Nd3Si2O8Cl (C2/c): theory against experiment

Volume. Calculations give 14.09 Å³/atom with r²SCAN. Experiment gives 13.94 Å³/atom (diffraction).